Q: What does LDA give for cadmium(II) sulfide (space group P-6m2, hexagonal)?
A: The V/N is 19.8 Å³ per atom.
Experimentally, CdS (F-43m) has a volume of 24.81 Å³/atom (diffraction).

Task: estimate the LDA result for Sn2Zr2CGe3 (space group R3m, rhombohedral).
Answer: E_form 0.29 eV per atom

Q: What does PET-OMat-S+D3(BJ) (machine-learned potential) give for HfSiC2 (space group R3m, rhombohedral) (remark: without LO-TO splitting)?
A: The highest optical phonon frequency at Γ is 784 1/cm.

Q: What does PBEsol give for InGaPAs (space group R3m)?
A: The calculated energy gap is 0.31 eV.

Q: What does r2SCAN+D3(BJ) give for InGaS2 (space group P3m1)?
A: The CBM effective mass is 0.20 m0.

Q: What does PBEsol give for hcp copper (+1.6% isotropic strain within the (0001) plane) (remark: without LO-TO splitting)?
A: The highest optical phonon frequency at Γ is 261 1/cm.

Q: What does r²SCAN give for lanthanum monotelluride (space group P63mc, hexagonal)?
A: The mass per unit volume is 4.954 g/cm3, the average nearest-neighbor distance ⟨dNN⟩ is 3.102 Å, the lattice constant a is 4.655 Å, the c-axis length is 9.521 Å and the shortest La nearest-neighbor distance is 3.102 Å.
When LaTe (cubic, Fm-3m) is measured, the density is 6.68 g/cm³ (theoretical density).

Q: What does PBE give for SrBiFeMnO6 (space group R3, rhombohedral) (uniaxial strain ∥ [0001]: -1.5%)?
A: The largest atomic spin magnetic moment is 3.810 Bohr magnetons, the elastic strain energy is 1.694 meV atom⁻¹ and the uniaxial normal stress (compression negative) is -2.770 GPa.

Q: What does r²SCAN give for Lu3CrO6 (space group Cmc21)?
A: The net spin moment is 0.30 μB/atom.

Task: estimate the PET-OMat-S (machine-learned potential) result for Ni2SbBr (space group P-4m2).
Answer: C44 10.17 GPa, νH 0.386, longitudinal wave speed cL in a polycrystal 3.342 km/s, polycrystalline transverse sound velocity 1.440 km/s and Debye characteristic temperature from elastic data 176.2 K

Q: What does PBE give for ordered Al0.5InGa0.5O3 (space group R3, rhombohedral)?
A: The V/N is 11.0 Å³ per atom.

Q: What does vdW-DF-C09 give for ordered Mg0.5Zn0.5SnO3 (space group R3, rhombohedral) (remark: doubtful: it includes the strain energy of another functional's geometry)?
A: The E_form is -1.95 eV per atom.